Formula & Space group & System & Functional & Remark & Result & measured \\
\hline
Nb2V2CN3 & Pm & - & r²SCAN+rVV10 & - & density of electronic states g(E) within roughly 0.2 eV on either side of the Fermi level 0.492 states/eV per atom & - \\
Li$_2$NaSb & R3m & lattice fixed to that of NaLi$_2$As & PBEsol & - & nearest-neighbor distance averaged over all atoms 2.658 angstrom; avg. NN distance at the Sb site (10 neighbors) 2.831 angstrom & - \\
Sr5MgSe6 & C2/m & - & r²SCAN+D4 & - & orientationally averaged electronic relative permittivity ε$_r$,∞ 4.911; long-wavelength index of refraction (isotropic average) 2.216 & - \\
ordered PbS$_{0.2}$Te$_{0.8}$ & R-3m & - & HSE06 & - & computed bandgap 1.05 eV & - \\
AlYPAs & Cc & - & PET-OMat-S (machine-learned potential) & - & frequency of the lowest Γ-point optical mode (negative values denote imaginary frequencies) 82.51 cm-1 & - \\
HfPtPdZn & I-4m2 & - & r²SCAN-L & doubtful: it includes the strain energy of another functional's geometry & heat of formation -0.79 eV per atom & - \\
MnVSe$_2$ & P-4m2 & - & rVV10+SOC & - & magnetization M 0.00 μB per atom & - \\
ordered Mg$_{0.25}$Cd$_{0.75}$Se$_{0.5}$Te$_{0.5}$ & Amm2 & - & HSE06 & - & heat of formation -0.80 eV per atom & - \\
Ti$_4$C$_3$ & C2/m & - & r²SCAN & - & volume per atom 11.5 Å^3/atom & - \\
WScO$_4$ & Cmmm & - & PBEsol & - & bulk modulus B$_0$ 214 GPa & - \\
chalcostibite CuSbS$_2$ & Pnma & (001) in-plane biaxial strain of -0.5% & HSE06 & - & computed lowest direct bandgap 1.656 eV & unstrained CuSbS2 (Pnma): smallest direct gap 1.6 eV (300 K, optical absorption) \\
CoC$_2$N$_2$S$_2$ & C2/m & at 0.5 GPa & LDA & - & computed bandgap 0.00 eV & CoC2N2S2 (C2/m) at ambient pressure: band gap 3.2 eV (powder, diffuse reflectance) \\
Pd$_2$Hf & Fmmm & - & PBEsol & - & density of electronic states g(E) within roughly 0.4 eV on either side of the Fermi level 0.549 states/eV per atom & - \\
ordered Sc$_{0.5}$Ga$_{0.5}$N & P3m1 & -3% [1-100] uniaxial strain & LDA & - & volume per atom 12.3 Å^3/atom & - \\
GaSiSb & P-3m1 & - & SevenNet-l3i5 (machine-learned potential) & - & isotropic shear modulus μ (Hill approximation) 20.17 GPa; Young's modulus (Voigt–Reuss–Hill average) 53.44 GPa; second-order elastic constant C$_{11}$ 82.18 GPa; second-order elastic constant C$_{12}$ 40.82 GPa; second-order elastic constant C$_{13}$ 33.20 GPa; second-order elastic constant C$_{33}$ 78.89 GPa & - \\
Ti$_3$W$_6$AlTa$_2$ & Imm2 & - & r²SCAN & - & volume per atom 16.3 Å^3/atom & - \\